Calculated properties

formula & space group & system & expt. & method & cell volume per atom [Å³ per atom] \\
\hline
Mg8PdAl15O32 & R-3m & - & - & r2SCAN & 9.6 \\
cerium copper germanide (CeCuGe2) & Cmcm & - & - & r2SCAN & 19.5 \\
wurtzite MgS & P63mc & - & MgS (Fm-3m): volume = 17.61 Å³/atom (diffraction) & r2SCAN+rVV10 & 22.5 \\
dicalcium stannate (Ca2SnO4) & Pbam & - & volume = 13.02 Å³/atom (diffraction) & r2SCAN & 13.0 \\
calcium lanthanum silver fluoride (Ca2LaAgF8) & I4/mmm & - & - & r2SCAN & 14.6 \\
Zn2GaBi5 & Cm & - & - & r2SCAN+rVV10 & 27.4 \\
half-Heusler MgAuSn & - & - & volume = 21.95 Å³/atom (diffraction) & r2SCAN & 22.2 \\
MnIn7V8O32 & P-1 & - & - & HSE06 & 13.4 \\
lanthanum tin oxide (LaSnO) & P4/nmm & - & - & HSE06 & 23.3 \\
iron gallium germanide (FeGaGe) & Fddd & - & - & r2SCAN & 14.6 \\
ordered Mg0.25Zn0.75Te & I-42m & - & - & r2SCAN+rVV10 & 29.5 \\
hafnium zirconium germanide (Hf3Zr2Ge3) & P63/mcm & - & - & r2SCAN & 19.3 \\
double perovskite Nd2NiRuO6 & - & - & - & r2SCAN & 12.0 \\
Ga15SbN16 & Im-3m & - & - & r2SCANh & 9.7 \\
Ag2ZnSnSeS3 & Cm & - & - & r2SCAN+rVV10 & 23.3 \\
CaAg2Zn3 & P6/mmm & - & - & r2SCAN & 18.4 \\
strontium magnesium platinum oxide (Sr7Mg16PtO24) & Fmm2 & - & - & PBE0 & 12.4 \\
silver copper selenide (AgCuSe2) & C2/m & - & - & r2SCAN & 20.7 \\
thallium copper telluride (TlCu4Te3) & P4/mmm & without spin polarization & - & r2SCAN & 28.3 \\
Y-Pd-Ga compound YPd2Ga & Pnma & - & - & r2SCAN & 18.2 \\
GaGeO3 & R-3 & - & - & r2SCAN & 9.7 \\
dirubidium rhodizonate (RbC3O3) & C2/m & - & volume = 13.95 Å³/atom (223 K, diffraction) & r2SCAN+rVV10 & 13.3 \\
palladium tin oxide (PdSn3O8) & R-3m & - & - & r2SCAN+U+rVV10 & 12.2 \\
Er-Ni-Cu-Al compound Er3NiCu2Al3 & P-62m & - & - & r2SCAN & 18.1 \\